Simulation summary

Formula; Symmetry; Case; observed; Functional; Remark; Result
Ba3SrTi4O10; I4/mmm; -; -; GGA-PBEsol; without LO-TO splitting; highest optical phonon frequency at Γ 673 cm^-1
BaRh₂Sb₂; I4/mmm, no. 139; -; -; PET-MAD-S 1.6 (machine-learned potential); -; "second-order elastic constant C44 22.88 GPa; ν (Hill average) 0.329; longitudinal wave velocity of the polycrystalline aggregate 3.250 km s⁻¹; S-wave velocity of the polycrystalline material 1.641 km s⁻¹; Debye characteristic temperature from elastic data 186.7 K"
alpha-Y2Si2O7; P-1; -; -; r²SCAN; -; calculated bandgap 5.47 eV
MoP₂; Pa3̄, no. 205; -; -; PBEsol+SOC; doubtful: it includes the strain energy of another functional's geometry; energy per atom referenced to the C2/m structure 849.9 meV per atom
Mo3Pd; Pm-3n; -; -; GGA-PBEsol; -; volume per atom 15.1 Å3/atom
rocksalt VN; Fm3̄m, no. 225; under an applied pressure of 4 GPa; VN (NaCl type, Fm-3m) at ambient pressure: band gap = 0 eV (a metal, no gap); GGA-PBEsol; -; calculated bandgap 0.00 eV
CS14; R-3m; at 1 GPa; CS14 (R-3m) at ambient pressure: volume = 25.30 Å³/atom (diffraction); r2SCAN+D3(BJ); -; volume per atom 23.7 Å3/atom
C₁₀H₁₈Br₂N₄Te₂Sn; P1̄, no. 2; -; -; LDA; doubtful; directionally averaged hole effective mass (harmonic mean) 2.454 m_e
Ga₂SeSTe; Cc, no. 9; [010]–[001] shear strain: +4.5%; -; GGA-PBEsol; -; "directionally averaged hole effective mass (harmonic mean) 0.409 m_e; median ħω of optical transitions 4.681 eV; strain energy Es 3.356 meV per atom; shear stress τ 0.895 GPa"
CoPdN₃; R3c, no. 161; constrained to the CoPdO₃ lattice; -; r²SCAN; -; DOS within ~0.2 eV of EF 0.501 states/eV per atom
YScGa₂N₄; R3m, no. 160; constrained to the YScIn₂N₄ lattice; -; r²SCAN; doubtful: a control may not isolate what it is meant to, or may not be quite as described; electron band mass 0.35 m_e
InGaAlTe3; Cm; -; -; r²SCAN; -; calculated Eg^dir 1.523 eV
K₂MgCl₂I₂; I4/mmm, no. 139; -; -; LMBJ; -; electron band mass 0.61 m_e
Ag3Rh3Ir6Al4; Cm; at 4 GPa; -; GGA-PBEsol; -; volume per atom 14.1 Å3/atom
GaIn₅P₃Sb₃; Pmm2, no. 25; -; -; GGA-PBEsol; -; volume per atom 28.8 Å3/atom
CdZn₄SeTe₄; Cm, no. 8; -; -; optB88-vdW; doubtful: the gap is so narrow that the bands may be inverted; directionally averaged hole effective mass (harmonic mean) 0.183 m_e